## PbCl2-type ThS2 (space group Pnma)
r2SCAN, corrected for spin-orbit coupling results
formation energy: -2.30 eV/atom
measured: formation enthalpy -626.3 kJ/mol (298 K)

## cubic KTaO3, single point on the r2SCAN geometry
HSE06 results
remark: on the structure from r²SCAN
electronic permittivity: 4.53
measured: electronic permittivity 4.592

## rhombohedral Bi2Se3
optB88-vdW results
elastic constant C33: 36.5 GPa
elastic constant C44: 20.6 GPa
elastic constant C66: 28.5 GPa

## NaCeP2Se6 (space group P2_1/c)
PBE results
lattice constant a: 12.488 Å
lattice constant b: 7.819 Å
lattice constant c: 11.812 Å
cell angle β: 112.58 degrees

## GaAs
vdW-DF3-opt2 results
remark: without LO-TO splitting
highest zone-center phonon: 256 cm-1
measured: highest zone-centre phonon 268.2 cm⁻¹ (far-infrared ellipsometry)

## delta-NaAsSe2
HSE06+D3 results
lattice constant a: 5.666 Å
lattice constant b: 23.464 Å
lattice constant c: 11.347 Å
measured: a = 5.83, b = 24.27, c = 11.82 Å (diffraction, on the paper's own axes)

## Cs2TeI6 (space group Fm-3m)
HSE06+D3 results
formation energy: -0.92 eV/atom

## beta-brass (CuZn) (space group Pm-3m)
LDA results
isotropic shear modulus: 39.1 GPa
isotropic Young's modulus: 108 GPa
isotropic Poisson's ratio: 0.384
elastic constant C11: 163 GPa
elastic constant C12: 152 GPa
elastic constant C13: 152 GPa
measured: shear modulus 36.9 GPa (298 K, Hill average of single-crystal elastic constants, ultrasonic), Poisson's ratio 0.356 (298 K, adiabatic, Hill average of single-crystal elastic constants, ultrasonic), C11 129.1 GPa (experiment), C12 109.7 GPa (298 K, adiabatic); CuZn (bcc): Young's modulus 98.067 GPa (polycrystal)

## ReB4 (space group P6_3/mmc)
BEEF-vdW results
isotropic shear modulus: 221 GPa
isotropic Young's modulus: 534 GPa
isotropic Poisson's ratio: 0.210
elastic constant C11: 566 GPa
elastic constant C12: 123 GPa
elastic constant C13: 118 GPa

## TlAgTe2 (space group I-4m2)
HSE06, corrected for spin-orbit coupling results
formation energy: -0.01 eV/atom
measured: formation enthalpy -71.51 kJ/mol (298 K, EMF)

## Fe2P (space group P-62m)
HSE06 results
remark: in its own antiferromagnetic order
magnetic moment: 0.00 μB/atom
measured: saturation moment per atom 0.9567 μB (hexagonal Fe2P type, magnetisation)

## K2EuSiSe5 (space group P21/c)
revPBE results
lattice constant a: 11.968 Å
lattice constant b: 10.242 Å
lattice constant c: 9.210 Å
cell angle β: 91.06 degrees

## CeNiC2 (space group Amm2)
r2SCAN results
spin moment of Ce: 0.76 μB
measured: ordered moment 0.25 μB (orthorhombic CeNiC2 type, for Ce, neutron diffraction)

## LiSrAl3N4 (space group P-1)
vdW-DF3-opt2 results
volume: 11.5 Å³/atom

## Magnéli phase V5O9
r2SCAN results
lattice constant b: 6.985 Å
lattice constant c: 8.366 Å
cell angle β: 74.98 degrees
cell angle γ: 70.57 degrees
measured: a = 5.467, b = 7.007 Å (X-ray diffraction, on the paper's own axes)

## Re3B (space group Cmcm)
optB86b-vdW results
volume: 12.4 Å³/atom
measured: volume 12.21 Å³/atom (diffraction)

## Ba2TbNbO6 (space group I4/m)
r2SCAN0 results
volume: 15.0 Å³/atom
measured: volume 15.19 Å³/atom (diffraction)

## Pd3P2S8 (space group P-3m1)
r2SCAN+D3 results
formation energy: -0.37 eV/atom

## MnSO4 (space group Cmcm)
HSEsol results
calculated band gap: 5.90 eV

## RbPb2Br5 (space group I4/mcm)
PBEsol results
formation energy: -1.13 eV/atom

## CdIn2S4 (space group Fd-3m)
HSEsol results
electronic permittivity: 6.17
measured: electronic permittivity 6.5

## zinc-blende AlP (space group F-43m)
LDA results
static dielectric constant: 10.5
measured: static permittivity 9.8 (compilation)

## TbMnO3 (space group Pnma)
vdW-DF-cx results
lattice constant a: 5.828 Å
lattice constant b: 7.330 Å
lattice constant c: 5.219 Å
measured: a = 5.293, b = 5.838, c = 7.402 Å (orthorhombic perovskite, Pbnm setting, on the paper's own axes)

## Th3P4-type La3S4
optB88-vdW results
isotropic shear modulus: 31.5 GPa
isotropic Young's modulus: 83.3 GPa
isotropic Poisson's ratio: 0.324
elastic constant C11: 122 GPa
elastic constant C12: 57.8 GPa
elastic constant C13: 57.8 GPa